First-principles data

crystal & space group & system & theory & remark & result & expt. \\
\hline
alpha-Sn & Fd-3m & - & AM05 & - & density of states within about 0.2 eV of the Fermi level 0.066 states/eV per atom & - \\
ordered CdS$_{0.5}$Se$_{0.5}$ & No. 8 & Cm chemical order, 44% hetero-pairs & HSE06@PBE & doubtful: the k-mesh, or the interpolation on it, may be too coarse & calculated band gap 1.61 eV & - \\
Ruddlesden-Popper Sr$_2$TiO$_4$ & - & at 6 gigapascals & r2SCAN & - & calculated band gap 2.50 eV & Sr2TiO4 (Ruddlesden-Popper n=1 layered perovskite, tetragonal, I4/mmm) at ambient pressure: band gap 3.33 eV (powder, UV-Vis diffuse reflectance) \\
Se & No. 221 & biaxial ε$_∥$ = +2.4%, (001) plane & PBEsol & - & volume 22.4 Å³ per atom & unstrained Se (P21/c): volume 30.28 Å³/atom (diffraction) \\
K$_6$NbSbSe$_8$ & No. 146 & - & PBE & - & volume 34.0 Å³ per atom & - \\
TiSi & Cmmm & -1.2% uniaxial strain along [001] & PBE & - & lowest optical phonon at the zone centre (negative if imaginary) 130.7 cm⁻¹ & - \\
NbO$_2$ & No. 88 & uniaxial strain ∥ [001]: -2.4% & LDA & - & calculated band gap 0.00 eV & NbO2 (distorted rutile (tetragonal), I41/a): band gap 0.76 eV (film, 300 K, spectroscopic ellipsometry and absorption spectroscopy) \\
AuAsF4 & Cmmm & - & HSE06@PBE & - & calculated band gap 1.79 eV & - \\
Ni & - & face-centered cubic starting structure & MACE-MPA-0 (machine-learned potential) & - & bulk modulus 216 GPa & bulk modulus 183 GPa (polycrystal, 293 K) \\
CaZrO$_2$I$_2$ & No. 99 & at 2 gigapascals & HSE06@PBE & - & calculated smallest direct gap 3.633 eV & - \\
Ga$_2$NAs & No. 156 & - & PW91 & doubtful: it includes the strain energy of another functional's geometry & formation energy -0.06 eV per atom & - \\
BeSO$_4$ & No. 216 & - & r2SCAN & doubtful & hole mass (harmonic mean over directions) 1.745 m_e & - \\
HfVO4 & Pc & +2% biaxial strain in the (001) plane & PBEsol & - & longest distance from V to its first shell of neighbours 2.276 Å; strain normal to the (001) plane -1.648 % & - \\
stannite Cu$_2$HgSnS$_4$ & - & - & PBE+D3(BJ) & - & calculated band gap 0.00 eV & band gap 0.9 eV (powder, diffuse reflectance) \\
SrO & No. 194 & - & PBEsol & doubtful & formation energy -2.75 eV per atom & SrO (Fm-3m): formation enthalpy -592 kJ/mol (298 K, Kubaschewski thermochemical tables) \\
Zr2Ag & I4/mmm & at 1.5 GPa & PBEsol & - & volume 20.3 Å³ per atom & Zr2Ag (I4/mmm) at ambient pressure: volume 21.08 Å³/atom (diffraction) \\
InGaTe2 & P-3m1 & - & PBE+D3(BJ) & - & volume 32.6 Å³ per atom & - \\
Sr$_3$RuMnO$_7$ & No. 107 & - & r2SCAN & - & magnetic moment 0.47 μB per atom & - \\
ordered W$_{0.75}$Mo$_{0.25}$O$_3$ & No. 25 & uniaxial strain ∥ [010]: +2.4% & PBE & doubtful & electron effective mass 0.24 electron masses & - \\
YSc$_4$InN$_6$ & No. 8 & under +2.4% shear between [010] and [001] & PBEsol & - & mean distance to the nearest neighbour 2.228 Å; shortest distance from Sc to its first shell of neighbours 2.176 Å; longest distance from Sc to its first shell of neighbours 2.353 Å & - \\
Al$_3$Ta$_3$N$_8$ & No. 166 & - & PBE & - & volume 11.0 Å³ per atom & - \\
SnGeS$_2$Se$_2$ & No. 10 & - & LDA & doubtful: the gap is so narrow that the bands may be crossed or inverted & calculated smallest direct gap 0.452 eV & - \\
InGaB$_2$N$_4$ & No. 156 & - & PBEsol & - & formation energy -0.25 eV per atom & - \\
RhNi$_2$Au$_2$B$_2$ & No. 55 & - & PBE & - & largest spin moment on one atom 0.000 μB & - \\